Computed values

USm6S12 [R-3]; HSE06 (remark: 4f levels left out); computed least direct gap 2.06 eV; computed band gap with spin-orbit coupling 1.87 eV; computed least direct gap with spin-orbit coupling 1.89 eV
ZnCoCr4O8 [F-43m]; HSE06; computed least direct gap 4.32 eV
Ca2(SO4)2·H2O [C2]; HSE06; computed least direct gap 7.86 eV; computed band gap with spin-orbit coupling 7.86 eV
Rb2RuCl5F [I4mm]; HSE06; computed least direct gap 2.09 eV
RhIrB2O6 [R-3]; HSE06; computed least direct gap 3.04 eV; computed band gap with spin-orbit coupling 2.91 eV; computed least direct gap with spin-orbit coupling 2.91 eV
TaCrBa2S6 [R-3m]; HSE06; computed least direct gap 1.35 eV; computed band gap with spin-orbit coupling 1.32 eV
mercury sulfide [Pmmn]; HSE06; computed least direct gap 0.90 eV; computed band gap with spin-orbit coupling 0.90 eV; computed least direct gap with spin-orbit coupling 0.90 eV [expt.: HgS (P3121): band gap = 2.1 eV (red form); HgS (trigonal): band gap = 2.0 eV (approximate value)]
Cr2AlYSr2O7 [Ima2]; HSE06; computed least direct gap 3.13 eV
K2(N3)I [P4/mbm]; r2SCAN; computed least direct gap 4.68 eV; computed band gap with spin-orbit coupling 4.46 eV
CuAgSr2S2F2 [P-4m2]; HSE06; computed least direct gap 2.48 eV; computed band gap with spin-orbit coupling 2.46 eV
ZrI2 [P-1]; HSE06; computed least direct gap 1.09 eV; computed band gap with spin-orbit coupling 1.06 eV [expt.: ZrI2 (α (β-MoTe2 type), P21/m): band gap = 0.1 eV (approximate, electrical)]
CrTi3S6 [R-3]; HSE06; computed least direct gap 0.39 eV
ZnRb2P2Se6 [P-1]; HSE06; computed least direct gap 2.83 eV; computed band gap with spin-orbit coupling 2.81 eV
vanadyl molybdate [P4/n]; GW (G0W0 from r2SCAN); computed least direct gap 2.32 eV; computed band gap with spin-orbit coupling 2.31 eV; quasiparticle weight at valence top 0.69; quasiparticle weight at conduction bottom 0.72 [expt.: band gap = 1.6 eV (photoacoustic spectroscopy), optical gap = 0.9 eV (direct allowed plot, lower of two edges, photoacoustic spectroscopy)]
RbMnUTe3 [P21/m]; HSE06; computed least direct gap 0.94 eV
ZrNiF6 [R-3]; r2SCAN+U; computed least direct gap 5.45 eV
C26H20MnN10O4S2 [P-1]; r2SCAN+rVV10; computed least direct gap 0.64 eV
Na3LiCe2S6 [C2/m]; HSE06; computed least direct gap 2.53 eV; computed band gap with spin-orbit coupling 2.37 eV
IrZn2BiO8 [Cmmm]; HSE06; computed least direct gap 0.88 eV; computed band gap with spin-orbit coupling 0.42 eV; computed least direct gap with spin-orbit coupling 0.88 eV
Al2MnSe3S [P1]; HSE06; computed least direct gap 3.51 eV
NaIO3 [P63]; HSE06; computed least direct gap 5.63 eV; computed band gap with spin-orbit coupling 5.41 eV; computed least direct gap with spin-orbit coupling 5.46 eV
In2SnSe5 [P1]; HSE06; computed least direct gap 1.74 eV; computed band gap with spin-orbit coupling 1.67 eV; computed least direct gap with spin-orbit coupling 1.67 eV
Gd2Te4O11 [C2/c]; HSE06; computed least direct gap 4.77 eV; computed band gap with spin-orbit coupling 4.62 eV
CuYBaS3 [Cmcm]; HSE06; computed least direct gap 2.37 eV; computed band gap with spin-orbit coupling 2.11 eV